At the optB88-vdW level, lithium hexahydridoplatinate(IV) (Li₂PtH₆) (Fm3̄m) shows a theoretical band-gap energy of 3.03 eV.
According to HISS, SnGe₄SSe₄ (R3m) has a theoretical band-gap energy of 0.69 eV.
According to HSE06 hybrid DFT, a Sc₃Pt₃CuGe₂(101̄0) slab (P6̄2m) (17.0 Å film) has a theoretical band-gap energy of 0.00 eV.
At the DFT (PBEsol) level, Ba₂CuSi₂O₇ (P4̄2₁m) shows a theoretical band-gap energy of 0.35 eV.
According to r2SCAN meta-GGA, an Y₂PtAg(1 1 0) slab (P4/mmm) (5.0 Å film) has a theoretical band-gap energy of 0.00 eV.
At the HSE06 hybrid DFT level, SnGe₅Se₁₂ (C2) shows a theoretical band-gap energy of 2.40 eV.
At the HSEsol level, a (100) film of ZrVSb (about 8 Å thick (on the ordered crystal's own axes)) shows a theoretical band-gap energy of 0.00 eV.
At the DFT (PBEsol) level, a (100)-oriented film of LaRhPdP₂ (about 8 Å thick (on the ordered crystal's own axes), with Nd for the outermost La) shows a theoretical band-gap energy of 0.00 eV.
At the LDA (VWN) level, B1 plutonium monoantimonide shows a theoretical band-gap energy of 0.00 eV.
At the HSE06 hybrid DFT level, a (110) film of Sc2PdCu2 (about 12 Å thick (on the ordered crystal's own axes)) shows a theoretical band-gap energy of 0.00 eV.
According to PBEsol+DMFT, a SrNiSiN(1 0 0) slab (P4/nmm) (7.5 Å film) has a theoretical band-gap energy of 0.00 eV.
At the HSE06 hybrid DFT level, a BaFeO₆I(112̄0) slab (P312) (5.2 Å film) (remark: not the ground state; doubtful: the cell isn't fully relaxed) shows a theoretical band-gap energy of 2.29 eV.
According to HSE06 hybrid DFT, YRh₂As₂ (P4/nmm) has a theoretical band-gap energy of 0.00 eV.
According to HISS+SOC, an YAuSi(112̄0) slab (P6₃mc) (6.4 Å film) has a theoretical band-gap energy of 0.00 eV.
At the DFT (PBEsol) level, the (100) surface of LuB2C (Pbam) (13.3 Å film) shows a theoretical band-gap energy of 0.00 eV.
According to DFT-LDA, Co4PtNi (Pmm2) has a theoretical band-gap energy of 0.00 eV.
According to DFT (PBEsol), gallium bismuthide (GaBi) (P2/m) has a theoretical band-gap energy of 0.00 eV.
At the HISS level, YIrGe (Pnma) shows a theoretical band-gap energy of 0.00 eV.
At the r2SCAN+rVV10 level, CsNaMgO₂ (C2/c) shows a theoretical band-gap energy of 3.80 eV.
At the HSE06 hybrid DFT level, the (11-20) surface of NiPt (P3m1) (4.0 Å film) shows a theoretical band-gap energy of 0.00 eV. When bulk Pt0.5Ni0.5 (alloy, disordered fcc, Fm-3m) is measured, the band gap is 0 eV (a metal, no gap).
According to DFT (PBEsol), Ca₄PdIn (C2/c) has a theoretical band-gap energy of 0.00 eV.
At the r2SCAN meta-GGA level, B₅P₂AsBiSb (P1) shows a theoretical band-gap energy of 0.98 eV.
According to HISS+SOC, YNi4Sb2 (P42/mnm) has a theoretical band-gap energy of 0.00 eV.
At the HSE12 level, the (11-20) surface of Cr2GaC (R-3m) (4.3 Å film) shows a theoretical band-gap energy of 0.00 eV. When bulk Cr2GaC (Cr2AlC type, P63/mmc) is measured, the band gap is 0 eV (a metal, no gap).
At the rVV10 level, a two-dimensional crystal of GaSF (R3m) (4 layers) shows a theoretical band-gap energy of 0.00 eV.
According to DFT (PBEsol), a (112̄0)-oriented film of SrCuAs (about 8 Å thick (on the ordered crystal's own axes), with Sb for the outermost As) has a theoretical band-gap energy of 0.00 eV.
At the HISS level, a Cs₂PbSbH(0 1 0) slab (P2₁/m) (7.0 Å film) shows a theoretical band-gap energy of 1.44 eV.
According to HSEsol, zinc oxide (ZnO) (I4/m) has a theoretical band-gap energy of 2.67 eV. Measurements on ZnO (P63mc) find a band gap of 3.4 eV.
At the HSE06 hybrid DFT level, Au₈Ag₃Ga₂ (Cmmm) shows a theoretical band-gap energy of 0.00 eV.
At the DFT-LDA level, BaLaCuS₃ (Cmcm) shows a theoretical band-gap energy of 1.27 eV.
At the r2SCAN meta-GGA level, Ag₅Se₂S (Imm2) shows a theoretical band-gap energy of 0.00 eV.
According to HSE06 hybrid DFT, a C14 Laves phase LuRe₂(101̄0) slab (13.8 Å film) has a theoretical band-gap energy of 0.00 eV.